DFT results

In experiments on unstrained PtCs2Cl6 (Fm-3m), the volume is 29.41 Å³/atom (diffraction). cubic PtCs₂Cl₆ [#225] (-1.5% uniaxial strain along [001]) was studied in PBE, where its mean atomic volume equals 32.8 Å3/atom.

TiTa5Ru6 [P2/m] (at 3 GPa) was studied in PBEsol, where its mean atomic volume equals 15.1 Å3/atom.

orthorhombic Si₃NbC₄ [#65] was studied in r2SCAN+rVV10 (remark: doubtful: it includes the strain energy of another functional's geometry), where its heat of formation equals 0.38 eV/atom.

Within PBE, hexagonal NbTa₂N₃ [#174] (-3.6% biaxial strain in the (0001) plane, other dimensions held) (remark: doubtful) is found to have a mean density of states in a window of roughly ±0.2 eV centred on E_F of 0.098 states/eV per atom.

trigonal ordered In₀.₇₅Ga₀.₂₅Se [#156] (-0.5% uniaxial strain along [1-100]) was studied in PBE+D3(BJ), where its mean atomic volume equals 28.1 Å3/atom.

Within SevenNet-0 (machine-learned potential), orthorhombic GeC₂O₆ [#21] (remark: without LO-TO splitting) is found to have a top zone-centre optical mode of 1127 1/cm.

rhombohedral ordered ScIn₀.₅Al₀.₅O₃ [#146] was studied in PBEsol, where its lattice parameter a equals 5.236 Å, its c lattice constant equals 13.98 Å, its D_calc equals 4.918 g/cc and its avg. NN distance r_NN equals 1.979 Å.

Within PW91, orthorhombic GaRbOSe [#25] is found to have a mean density of states in a window of roughly ±0.2 eV centred on E_F of 0.208 states/eV per atom and an avg. Fermi velocity v_F of 3.940 10⁵ m/s.

Cu3Au-type Ir₃Nb was studied in r2SCAN+rVV10, where its mean density of states in a window of roughly ±0.2 eV centred on E_F equals 0.338 states/eV per atom, its avg. Fermi velocity v_F equals 6.593 10⁵ m/s, its modulus of rigidity (Hill average) equals 228.7 GPa, its polycrystalline Young's modulus (Hill) equals 562.8 GPa, its elastic modulus C11 equals 581.1 GPa and its elastic modulus C12 equals 231.9 GPa.

W3Ag [P2/m] (+3% biaxial strain in the (010) plane, other dimensions held) was studied in EAM (force field), where its E_strain equals 55.12 meV atom⁻¹ and its mean in-plane stress (negative in compression) equals 16.92 GPa.

Within SevenNet-0 (machine-learned potential), trigonal In₂BAs₃ [#156] is found to have a mean atomic volume of 23.7 Å3/atom.

Within r2SCAN, rock-salt AlP [Fm-3m] is found to have a Fermi-level density of states of 0.299 states/eV per atom, an avg. Fermi velocity v_F of 6.383 10⁵ m/s, a modulus of rigidity (Hill average) of 54.75 GPa, a polycrystalline Young's modulus (Hill) of 140.9 GPa, a ΔE relative to the WZ phase of 363.4 meV atom⁻¹ and a Hill-averaged Poisson ratio of 0.287.

Within WC, cubic LaAlO3 [Pm-3m] (+2% uniaxial strain along [001]) is found to have an E_strain of 3.662 meV atom⁻¹ and a uniaxial stress (tension positive) of 5.414 GPa.

As measured, PbS (rocksalt, Fm-3m) has a smallest direct gap of 0.41 eV (300 K). hexagonal PbS [#186] was studied in HSE06, where its calculated direct band gap equals 0.802 eV.

NaLaBiI [P4/mmm] was studied in PBE, where its heat of formation equals -1.09 eV/atom.

hexagonal TiWS₂Se₂ [#187] was studied in PBE+D3(BJ), where its mean density of states in a window of roughly ±0.2 eV centred on E_F equals 0.210 states/eV per atom.

orthorhombic ordered Si₀.₅Ge₀.₅ [#44] (-1.5% biaxial strain in the (001) plane) was studied in LDA, where its E_strain equals 4.938 meV atom⁻¹ and its mean in-plane stress (negative in compression) equals -2.461 GPa.

monoclinic Al₆As₅Sb [#8] was studied in PET-OMat-S (machine-learned potential), where its modulus of rigidity (Hill average) equals 37.62 GPa, its polycrystalline Young's modulus (Hill) equals 94.54 GPa, its Hill-averaged Poisson ratio equals 0.256, its empirically estimated Vickers hardness equals 5.681 GPa, its longitudinal sound velocity v_l (polycrystalline) equals 5.566 km s⁻¹ and its transverse wave speed c_T in a polycrystalline solid equals 3.186 km s⁻¹.

Within PBEsol, Au5Ag6In3 [P3m1] is found to have a heat of formation of 0.01 eV/atom.

Within PBE, cubic AuMn [#221] is found to have a mean atomic volume of 16.4 Å3/atom.

tetragonal AlScLu₂O₆ [#123] was studied in PBE, where its mean atomic volume equals 11.5 Å3/atom.

Within PBE, InGaAl2Sb4 [Pm] is found to have a D_calc of 4.762 g/cc, an avg. NN distance r_NN of 2.711 Å, a lattice parameter a of 7.346 Å, a cell length b of 4.462 Å, a c lattice constant of 7.718 Å and a β angle of the conventional unit cell of 90.04 deg.

A sheet of TaAsBr was studied in r2SCAN, where its lowest q = 0 optical phonon frequency ν_opt (minus sign if imaginary) equals 98.47 1/cm.

Within revPBE, orthorhombic MgLa₂Ge₃Si₃ [#38] is found to have a mean density of states in a window of roughly ±0.2 eV centred on E_F of 0.345 states/eV per atom.